## Al3Ni5 (space group Cmmm, no. 65), under biaxial strain of -3% in the (001) plane, other dimensions fixed
DFT-PBEsol results
mean in-plane stress, positive in tension: -14.78 GPa

## Ru2BiScO6 (space group P4/mmm, no. 123)
DFT-PBEsol results
volume: 11.7 Å³ per atom

## LaAsIn2O6 (space group P-3m1, no. 164)
MACE-MPA-0+D3(BJ) (machine-learned potential) results
energy of formation: -1.95 eV per atom

## InY3N4 (space group R-3m, no. 166)
MACE-MPA-0 (machine-learned potential) results
energy of formation: -1.23 eV per atom

## Sc2AlN3 (space group I4/mmm)
PET-OMat-S (machine-learned potential) results
energy of formation: -1.63 eV per atom

## titanium monosilicide (space group Cmmm, no. 65), ε_biax = -0.5% in the (010) plane
DFT-PBEsol results
volume: 14.1 Å³ per atom

## VNbTiN3 (space group P3m1, no. 156)
DFT-PBE results
lattice constant a: 2.875 Å
lattice constant c: 8.222 Å
density: 6.593 g/cm³
mean distance to the nearest neighbour: 2.133 Å

## GeSi2 (space group Cm)
DFT-PBEsol results
calculated smallest direct gap: 0.567 eV

## ordered HgS0.5Te0.5 (space group P3m1, no. 156), ε_biax = +0.5% in the (0001) plane
Stillinger-Weber (force field) results
energy relative to the unstrained cell: 0.307 meV/atom
mean in-plane stress, positive in tension: 0.354 GPa

## TiPbN2 (space group R-3m, no. 166)
MACE-MPA-0 (machine-learned potential) results
energy of formation: -0.41 eV per atom

## Ti2Ta3C5 (space group I4/mmm, no. 139)
LAK results
remark: doubtful: it includes the strain energy of another functional's geometry
energy of formation: -0.81 eV per atom

## wurtzite lithium fluoride, under biaxial strain of +2% in the (0001) plane, other dimensions fixed
DFT-PBEsol results
remark: without LO-TO splitting
top optical phonon: 506 cm⁻¹
experiment: unstrained LiF (Fm-3m): highest zone-centre phonon = 305.2 cm⁻¹

## spinel CdIn2O4 (space group Fd-3m)
optB88-vdW results
remark: doubtful
hole mass (harmonic mean over directions): 3.443 m_e

## Sn2SrSb2 (space group P-3m1, no. 164)
DFT-PBE results
density of states within about 0.2 eV of the Fermi level: 0.519 states/eV per atom

## GaFeCa (space group P-3m1, no. 164)
DFT-PBE results
energy of formation: 0.01 eV per atom

## AgZr (space group R-3m, no. 166)
DFT-PBEsol results
volume: 19.2 Å³ per atom
experiment: AgZr (P4/nmm): volume = 19.85 Å³/atom (diffraction)

## ZrHfCl6 (space group P-31m)
optB88-vdW results
remark: doubtful
density of states within about 0.2 eV of the Fermi level: 0.249 states/eV per atom

## ordered InAs0.5Sb0.5 (space group P-4m2, no. 115), ε_biax = +3% in the (001) plane
PET-OMAD-S (machine-learned potential) results
volume: 32.0 Å³ per atom

## wurtzite indium(III) arsenide
DFT (LDA) results
remark: without LO-TO splitting
top optical phonon: 220 cm⁻¹
experiment: InAs (P63mc): highest zone-centre phonon = 217.2 cm⁻¹ (nanostructure, 78 K, Raman scattering)

## InSc2YN4 (space group I4/mmm, no. 139)
DFT-PBEsol results
volume: 12.3 Å³ per atom

## GeSc2Te4 (space group Cccm, no. 66)
DFT-PBEsol results
energy of formation: -0.80 eV per atom

## Nb4N2O (space group P-6m2, no. 187)
DFT-PBEsol results
density: 7.957 g/cm³
mean distance to the nearest neighbour: 2.126 Å
lattice constant a: 3.251 Å
lattice constant c: 9.479 Å
mean distance from the N site to its 6 nearest neighbours: 2.246 Å

## AlAuCu2 (space group Fm-3m, no. 225), 5 GPa
PET-OMat-S (machine-learned potential) results
lowest optical phonon at the zone centre (negative if imaginary): 159.6 cm⁻¹

## stannous oxide, sheet, +4% in-plane uniaxial strain perpendicular to the shortest lattice vector, other dimensions fixed
DFT-PBEsol results
hole mass (harmonic mean over directions): 0.981 m_e
energy relative to the unstrained cell: 0.390 meV/atom
uniaxial stress, positive in tension: 0.234 N/m